When MnTcO₃ (R3c, no. 161) is calculated with hybrid DFT (HSE06), the HSE06 band gap is 2.47 eV.
When Li7P5 (I-42m) is calculated with hybrid DFT (HSE06), the HSE06 band gap is 1.66 eV.
When CaMnN (P4₂/mmc, no. 131) is calculated with hybrid DFT (HSE06), the HSE06 band gap is 0.00 eV.
When KCoO₂ (I4̄2d, no. 122) is calculated with hybrid DFT (HSE06), the HSE06 band gap is 2.74 eV.
We ran hybrid DFT (HSE06) on LiMn₂Al (F4̄3m, no. 216) and found that its HSE06 band gap is 0.00 eV.
We ran hybrid DFT (HSE06) on KNb(CN)₃ (P3̄m1, no. 164) and found that its HSE06 band gap is 0.73 eV.
When 2H-barium cobaltite is calculated with hybrid DFT (HSE06), the HSE06 band gap is 2.65 eV.
We ran hybrid DFT (HSE06) on AlCr₅S₈ (F4̄3m, no. 216) and found that its HSE06 band gap is 1.13 eV.
When Ni2TiTcO6 (R-3) is calculated with hybrid DFT (HSE06), the HSE06 band gap is 3.39 eV.
When CdMnVO4 (Imma) is calculated with hybrid DFT (HSE06), the HSE06 band gap is 1.16 eV.
We ran hybrid DFT (HSE06) on Mo₃O₃Cl₁₁ (P1, no. 1) and found that its HSE06 band gap is 0.94 eV.
When layered Li2MnO3 (C2/m) is calculated with hybrid DFT (HSE06), the HSE06 band gap is 4.20 eV. In the lab, it shows a band gap of 2.17 eV (powder, diffuse reflectance).
When LuMg₂TaN₄ (P2/c, no. 13) is calculated with hybrid DFT (HSE06), the HSE06 band gap is 1.74 eV.
When D03 V₃Al is calculated with hybrid DFT (HSE06), the HSE06 band gap is 0.89 eV. Experiment gives V3Al (phase not stated) a band gap of 0 eV (a metal, no gap).
We ran hybrid DFT (HSE06) on MnF3 (C2/c) and found that its HSE06 band gap is 2.29 eV.
When Co3(PO4)2(OH)2 (P-1) is calculated with hybrid DFT (HSE06), the HSE06 band gap is 2.01 eV.
When SrFeScO₄ (R3m, no. 160) is calculated with hybrid DFT (HSE06), the HSE06 band gap is 3.24 eV.
We ran hybrid DFT (HSE06) on EuAlO(BO3) (P-6) and found that its HSE06 band gap is 2.67 eV.
We ran hybrid DFT (HSE06) on SrCrAs (P4/nmm, no. 129) and found that its HSE06 band gap is 0.20 eV.
We ran hybrid DFT (HSE06) on Sr₂Mn₂SbAs₃ (Imm2, no. 44) and found that its HSE06 band gap is 0.45 eV.
When Mg₃Ni₂F₁₂ (R3, no. 146) is calculated with hybrid DFT (HSE06), the HSE06 band gap is 2.50 eV.
When Eu₂PO₃N (C2/m, no. 12) is calculated with hybrid DFT (HSE06), the HSE06 band gap is 2.74 eV.
When LiV8O16 (P1) is calculated with hybrid DFT (HSE06), the HSE06 band gap is 1.26 eV.